Simulation summary

orthorhombic LaFeO3 (space group Pnma) was studied in r2SCAN+U, where its bulk modulus equals 176 GPa. Experiment gives it a bulk modulus of 172 GPa (high-pressure diffraction).

Ag₂CdTh (space group Fm3̄m) was studied in r2SCAN, where its bulk modulus equals 91 GPa.

Pd₂Sb (space group I4/mmm) was studied in r2SCAN, where its bulk modulus equals 140 GPa.

La₄O₁₉Re₆ (space group I23) was studied in r2SCAN, where its bulk modulus equals 134 GPa.

In₂Te₄Y (space group R3̄m) was studied in r2SCAN+rVV10, where its bulk modulus equals 30 GPa.

Within r2SCAN+rVV10, F₆TeZn (space group R3̄) is found to have a bulk modulus of 31 GPa.

AsMg₂P₃Sn₂ (space group C2) was studied in r2SCAN+rVV10, where its bulk modulus equals 62 GPa.

Within r2SCAN, Ag5Au4Zn2 (space group P2/m) is found to have a bulk modulus of 110 GPa.

Within r2SCAN, Hf2Ti3C4 (space group C2/m) is found to have a bulk modulus of 204 GPa.

Within r2SCAN, AlMnTh (space group Imma) is found to have a bulk modulus of 73 GPa.

Cu₂Hf (space group P6/mmm) was studied in r2SCAN, where its bulk modulus equals 142 GPa.

Within r2SCAN, CuGe₃Nd₂ (space group Fmmm) is found to have a bulk modulus of 90 GPa.